Computed values

We ran DFT (PBEsol) on the chromium cobalt germanide CrCoGe (No. 189) and found that its ρ is 8.274 g/cm3, its nearest-neighbor distance averaged over all atoms is 2.372 Å, its lattice parameter a is 5.924 Å, its c-axis length is 3.637 Å and its mean distance between the chromium site and the 11 closest atoms is 2.674 Å.
When intermetallic TaVNi6 (No. 25) (+3.6% biaxial strain in the (010) plane) is calculated with rSCAN, the DOS near EF (about ±0.2 eV) is 0.732 states/eV per atom.
We ran DFT (PBEsol) on the indium aluminum antimonide In4Al3Sb7 (No. 160) (+1.5% biaxial strain in the (0001) plane) (remark: doubtful: the gap is so narrow that the bands may be crossed or inverted) and found that its calculated band gap Eg is 0.10 eV.
We ran DFT (r2SCAN) on intermetallic Pt4Ag2InGa (No. 123) and found that its lattice parameter a is 2.944 Å, its c-axis length is 29.80 Å, its ρ is 15.18 g/cm3 and its nearest-neighbor distance averaged over all atoms is 2.748 Å.
We ran TPSS on B2 TiRu (No. 221) (-1% uniaxial strain along [111]) and found that its DOS near EF (about ±0.2 eV) is 0.263 states/eV per atom, its average electron speed at the Fermi level is 6.865 10⁵ m/s, its E_strained − E_unstrained is 1.337 meV atom⁻¹ and its uniaxial stress σ (positive in tension) is -2.629 GPa.
We ran DFT (r2SCAN) on the indium tin selenide In2SnSe (No. 25) and found that its volume is 33.2 Å^3/atom.
When Cs2Hg2Te3 (C2/m) is calculated with hybrid DFT (HSE06), the calculated band gap Eg is 0.87 eV.
When C20H16Br2 (No. 2) (+1.5% biaxial strain in the (001) plane) is calculated with r²SCAN+rVV10, the volume is 10.4 Å^3/atom. In experiments on unstrained C20H16Br2 (P-1), the volume is 10.60 Å³/atom (133 K, diffraction).
We ran MACE-MPA-0+D3(BJ) (machine-learned potential) on MgIn2SiN4 (I-42m) (+2.4% biaxial strain in the (001) plane, other dimensions held) and found that its E_strained − E_unstrained is 13.13 meV atom⁻¹ and its average in-plane stress (tensile positive) is 6.466 GPa.
We ran PET-OMat-S (machine-learned potential) on intermetallic Y3Ru2Sn (No. 123) and found that its Hill-averaged shear modulus GH is 37.66 GPa, its E_VRH is 98.54 GPa, its elastic constant C11 is 159.3 GPa, its elastic constant C12 is 56.63 GPa, its elastic constant C13 is 60.45 GPa and its elastic constant C33 is 108.6 GPa.
When the chromium molybdenum iron arsenide CrMoFe2As4 (No. 6) is calculated with DFT (PBEsol), the DOS near EF (about ±0.2 eV) is 0.645 states/eV per atom, the degree of spin polarisation around EF is -55.74 % and the largest local magnetic moment (spin contribution) is 1.620 Bohr magnetons.
We ran hybrid DFT (HSE06) on Cu2InAlS2Se2 (No. 1) (at 6 GPa) and found that its longest Al bond length in the first coordination shell is 2.352 Å and its (V − V0)/V0 is -7.681 %.